Computed values

At the r²SCAN level, zinc-blende GaN (F-43m) (-0.8% biaxial strain in the (001) plane) shows a volume of 11.4 Å^3/atom. In the lab, unstrained GaN (P63mc) shows a volume of 11.52 Å³/atom (diffraction).